Computed values

Compound	Space group	System	Functional	Remark	Result	measured
LaSbO₄ (lanthanum orthoantimonate)	C2/c	(001) slab, 8.2 Å film	HISS	-	ionization potential 7.42 eV	-
IrCo4Ag3	P3m1	(11-20) surface, 5.3 Å film	r2SCAN	-	density of states within about 0.2 eV of the Fermi level 0.658 states/eV per atom; spin polarisation near the Fermi level -47.61 %; largest spin moment on one atom 2.160 μB	-
Fe3Ge	Fm-3m	Cu substituting for Fe (next to 8 Fe), 16.7% Cu	TASK	-	density of states within about 0.4 eV of the Fermi level 0.652 states/eV per atom; spin polarisation near the Fermi level -56.81 %; net spin moment of the cell 12.74 μB; largest spin moment on one atom 2.750 μB	-
RbGeVCl6	P312	(11-20) surface, 13.0 Å film	HSE06	-	net magnetic moment 0.22 μB per atom	-
luzonite (Cu₃AsS₄)	-	Ir substitutional on As, 1 in 4	TM	doubtful: it includes the strain energy of another functional's geometry	substitution energy 0.48 eV	-
GeSi2	P63/mmc	neutral Si vacancy (next to 4 Si), 36-atom cell	PBEsol	doubtful	net spin moment of the cell 0.384 μB; largest spin moment on one atom 0.039 μB	-
TiGa₂	I4₁/amd	-	r2SCAN	-	density of states within about 0.4 eV of the Fermi level 0.382 states/eV per atom	-
In₇AlAs₅Sb₃	Pm	P substitutional on Sb (site 1 of 3), 1 in 6	r²SCAN+rVV10	-	substitution energy -0.19 eV	-
(110) Hf₂NbGa surface	P4/mmm	9.7 Å film	BEEF-vdW	doubtful: it includes the strain energy of another functional's geometry	surface energy 1.89 J/m²	-
In₃PAs₂	P2₁	neutral vacancy on the As sublattice (site 2 of 2), 24-atom cell	DD-RSH-CAM	doubtful	net spin moment of the cell 0.000 μB; largest spin moment on one atom 0.000 μB	-
BaGe₂ (barium digermanide)	Pnma	K substitutional on Ba (9-fold site), 1 in 16	r²SCAN+D3(BJ)	-	substitution energy 1.99 eV	-
BaScCuTe₃	Cmcm	-	BEEF-vdW	doubtful: it includes the strain energy of another functional's geometry	formation energy -1.16 eV per atom	-
Y₄PtAu₃	Pmm2	Zn substitutional on Au (site 1 of 3), 1 in 12	r2SCAN	-	substitution energy 1.17 eV	-
(001) CoS₂Cl₂ surface	C2/m	20.9 Å film	HISS	doubtful: a missing or small moment may come from starting with too little spin, or none	work function 6.40 eV	-
Ca2Ga2O5	Ima2	Co substituting for Ga (4-fold site), 25% Co	Hartree-Fock	-	net spin moment of the cell 4 μB; largest spin moment on one atom 3.545 μB	-
IrGe₂	C2/m	neutral antisite Ir on the Ge sublattice (5-fold site), 36-atom cell, Ge-rich	PBEsol	-	formation energy 2.59 eV	-
(311) Pd₃In surface	Pm-3m	7.2 Å film	r2SCAN	-	work function 4.54 eV	-
MnP-type WP	Pnma	Bi substituting for P, 1 in 16	r²SCAN+D3(BJ)	-	substitution energy 4.42 eV	-
Mg₂Cd₂Zn₂Se₅S	C2	-	PBEsol	-	formation energy -0.82 eV per atom	-
(010) Rh2O3(II)-type gallium oxide surface	-	7.5 Å film	TM	-	electron affinity 5.44 eV	Ga2O3 (C2/m): electron affinity = 4 eV (approximate)
BaZnO₂ (barium zincate)	P3₁21	-	HSE06	-	volume 16.8 Å³ per atom	volume = 16.84 Å³/atom (diffraction)
In5GaSe3S3	Cm	sheet, 2 layers	HSE06+D3	doubtful	electron affinity 4.25 eV	-
InAl₂N₂As	Cm	C substitutional on N (site 1 of 4), 1 in 12	PBEsol	-	substitution energy 2.31 eV	-
FeRhNi2	I4/mmm	(100) surface, 8.9 Å film	HSE06	-	density of states within about 0.2 eV of the Fermi level 0.307 states/eV per atom; spin polarisation near the Fermi level -26.12 %; largest spin moment on one atom 3.463 μB	-
Rh2CoCu2Al5	Amm2	(010) surface, 8.3 Å film	r2SCAN	-	density of states within about 0.2 eV of the Fermi level 0.394 states/eV per atom; spin polarisation near the Fermi level 0.33 %; largest spin moment on one atom 0.948 μB	-
(010) K₂BC₃N₃ surface	Fdd2	10.0 Å film	r²SCAN+rVV10	-	computed band gap 2.64 eV	-
MgGa₂	I4/mmm	Al substitutional on Mg, 1 in 9	HSE06	-	substitution energy 0.35 eV	-
Al2NP	Pmc21	(110) surface, 12.0 Å film	HISS	-	computed smallest direct gap 2.882 eV	-
K₂ScBiTe₄	P2/m	Se substitutional on Te (next to 2 Bi, 3 K and 1 Sc), 1 in 16	r²SCAN+SOC	doubtful: it includes the strain energy of another functional's geometry	substitution energy -0.46 eV	-
Sc4Ir2Zn	C2/m	-	LDA	-	density of states within about 0.4 eV of the Fermi level 0.716 states/eV per atom	-
VOF (vanadium(III) oxyfluoride)	P4₁2₁2	(100) slab, 9.2 Å film	r²SCAN+D3(BJ)	-	net magnetic moment 0.67 μB per atom	-
Ti3Ta2NbRu6	P4mm	neutral Nb-on-Ti antisite (site 1 of 3), 24-atom cell, from the pure elements	HSE06	doubtful: it includes the strain energy of another functional's geometry	formation energy 1.55 eV	-